Experimentally, NaF (Fm-3m) has a volume of 12.44 Å³/atom (303 K, diffraction). Calculations on rock-salt NaF with LDA yield an average volume per atom of 11.4 Å^3/atom. In the lab, HfRu (Pm-3m) shows a volume of 16.90 Å³/atom (diffraction). With vdW-DF-cx, we obtain for CsCl-type HfRu an average volume per atom of 16.5 Å^3/atom. As measured, Tl4PbTe3 (I4/mcm) has a volume of 31.96 Å³/atom (diffraction). Calculations on Tl$_{4}$PbTe$_{3}$ (I4/mcm) with rVV10 yield an average volume per atom of 34.3 Å^3/atom. As measured, Mn2O3 (Pbca) has a volume of 10.43 Å³/atom (diffraction). Calculations on orthorhombic bixbyite Mn$_{2}$O$_{3}$ with PBEsol yield an average volume per atom of 10.0 Å^3/atom. Experimentally, Rb2CuCl4 (Cmce) has a volume of 28.70 Å³/atom (diffraction). With revPBE+D3, we obtain for Rb$_{2}$CuCl$_{4}$ (Cmce) an average volume per atom of 28.7 Å^3/atom. Experimentally, AlN (P63mc) has a volume of 10.43 Å³/atom (diffraction). Calculations on wurtzite AlN with LAK yield an average volume per atom of 10.5 Å^3/atom. In the lab, FeSe2 (Pnnm) shows a volume of 16.58 Å³/atom (diffraction). With optB86b-vdW, we obtain for marcasite-type FeSe2 (Pnnm) an average volume per atom of 16.4 Å^3/atom. Measurements on KFeO2 (Pbca) find a volume of 15.55 Å³/atom (diffraction). Calculations on KFeO2 (Pbca) with revPBE yield an average volume per atom of 16.7 Å^3/atom.